First-principles data

We ran DFT-r2SCAN on orthorhombic HfZr2N3 (space group Immm, No. 71) (+2% biaxial strain parallel to (100)) and found that its unit-cell parameter a is 3.185 Å, its b-axis lattice constant is 4.654 Å, its lattice parameter c is 9.895 Å, its density is 9.125 g/cc, its average nearest-neighbour interatomic distance is 2.276 Å and its shortest N–X distance (X in the first shell) is 2.247 Å.
When tetragonal Nb5FeSn2 (space group I4/mcm, No. 140) is calculated with DFT-PBE, the unit-cell parameter a is 10.78 Å and the lattice parameter c is 5.055 Å.
We ran DFT-PBEsol on orthorhombic TaNb5As2P4 (space group Imm2, No. 44) and found that its unit-cell parameter a is 3.339 Å, its b-axis lattice constant is 3.371 Å, its lattice parameter c is 34.24 Å, its density is 7.922 g/cc, its average nearest-neighbour interatomic distance is 2.530 Å and its shortest Ta–X distance (X in the first shell) is 2.522 Å.
When In2HfZrSi2 (space group P-3m1) (at 6 GPa) is calculated with DFT-PBE, the unit-cell parameter a is 4.721 Å, the lattice parameter c is 5.738 Å, the density is 8.329 g/cc, the average nearest-neighbour interatomic distance is 2.774 Å, the shortest Si–X distance (X in the first shell) is 2.726 Å and the maximum first-shell Si–neighbour separation r_max is 3.097 Å.
When Ga3AlN2P2 (space group Cm) (-1.6% uniaxial strain along [010]) is calculated with DFT-r2SCAN, the unit-cell parameter a is 13.02 Å, the b-axis lattice constant is 3.448 Å, the lattice parameter c is 6.101 Å, the density is 4.466 g/cc, the average nearest-neighbour interatomic distance is 2.057 Å and the shortest P–X distance (X in the first shell) is 2.241 Å.
When orthorhombic SrPbTi2O6 (space group Pmm2, No. 25) (under an applied pressure of 16 GPa) is calculated with DFT-PBE, the unit-cell parameter a is 3.851 Å, the b-axis lattice constant is 7.708 Å, the lattice parameter c is 3.861 Å, the density is 7.050 g/cc, the average nearest-neighbour interatomic distance is 2.052 Å and the shortest Ti–X distance (X in the first shell) is 1.877 Å.
When triclinic Mn3OF5 (space group P-1, No. 2) (+4.5% biaxial strain parallel to (001)) is calculated with DFT-PBEsol (remark: not the ground state), the unit-cell parameter a is 5.979 Å, the b-axis lattice constant is 6.006 Å, the lattice parameter c is 7.462 Å, the density is 4.008 g/cc, the average nearest-neighbour interatomic distance is 2.013 Å and the shortest O–X distance (X in the first shell) is 1.901 Å.
As measured, unstrained Cs2LiInCl6 (R-3m) has a = 7.318, c = 36.24 Å (diffraction). We ran DFT-r2SCAN on rhombohedral Cs2LiInCl6 (space group R-3m, No. 166) (+1.6% biaxial strain parallel to (0001)) and found that its unit-cell parameter a is 7.454 Å, its lattice parameter c is 36.00 Å, its density is 3.453 g/cc, its average nearest-neighbour interatomic distance is 2.777 Å, its shortest In–X distance (X in the first shell) is 2.527 Å and its maximum first-shell In–neighbour separation r_max is 2.539 Å.
We ran DFT-PBE on monoclinic Nb8AsP7 (space group C2, No. 5) (+1.5% biaxial strain parallel to (001)) and found that its unit-cell parameter a is 4.825 Å, its b-axis lattice constant is 11.63 Å, its lattice parameter c is 9.446 Å, its density is 6.485 g/cc, its average nearest-neighbour interatomic distance is 2.541 Å and its shortest Nb–X distance (X in the first shell) is 2.520 Å.
We ran DFT-r2SCAN on orthorhombic Ba3Ti2SnO9 (space group Cmmm, No. 65) (under an applied pressure of 5 GPa) and found that its unit-cell parameter a is 5.662 Å, its b-axis lattice constant is 16.99 Å, its lattice parameter c is 4.016 Å, its density is 6.624 g/cc, its average nearest-neighbour interatomic distance is 2.138 Å and its shortest Ba–X distance (X in the first shell) is 2.756 Å.
We ran DFT-PBEsol on monoclinic CsReN2F2 (space group C2/c, No. 15) (under uniaxial strain of +1% in the [100] direction) and found that its unit-cell parameter a is 9.311 Å, its b-axis lattice constant is 7.968 Å, its lattice parameter c is 6.509 Å, its density is 5.660 g/cc, its average nearest-neighbour interatomic distance is 2.013 Å and its shortest N–X distance (X in the first shell) is 1.744 Å.
In the lab, Ag2F (P-3m1) shows a = 2.989 Å (anti-CdI2 type) and a density of 8.57 g/cm³. We ran DFT-PBE on silver subfluoride (Ag2F) (space group P-3m1, No. 164) and found that its unit-cell parameter a is 3.046 Å, its lattice parameter c is 5.790 Å, its density is 8.379 g/cc and its average nearest-neighbour interatomic distance is 2.505 Å.
When Mo2CoNiP2 (space group P-62m) (+0.5% biaxial strain in the (0001) plane) is calculated with DFT-PBE, the unit-cell parameter a is 5.837 Å, the lattice parameter c is 7.528 Å, the density is 8.332 g/cc, the average nearest-neighbour interatomic distance is 2.292 Å, the shortest P–X distance (X in the first shell) is 2.201 Å and the maximum first-shell P–neighbour separation r_max is 2.427 Å.
When cubic KLaHfTiO6 (space group F-43m, No. 216) (under an applied pressure of 9 GPa) is calculated with DFT-r2SCAN, the unit-cell parameter a is 7.883 Å, the density is 6.784 g/cc, the average nearest-neighbour interatomic distance is 2.105 Å, the shortest Ti–X distance (X in the first shell) is 1.922 Å, the maximum first-shell Ti–neighbour separation r_max is 1.922 Å and the volumetric change is -4.211 %.
We ran DFT-PBE on orthorhombic MnIrNiSn7 (space group Fmm2, No. 42) and found that its unit-cell parameter a is 9.493 Å, its b-axis lattice constant is 13.29 Å and its lattice parameter c is 13.36 Å.
Experiment gives CuBS2 (I-42d) a = 5.044, c = 8.947 Å (powder X-ray diffraction). We ran DFT-PBE on CuBS2 (space group I-42d) and found that its unit-cell parameter a is 5.020 Å, its lattice parameter c is 9.070 Å, its density is 4.024 g/cc and its average nearest-neighbour interatomic distance is 2.036 Å.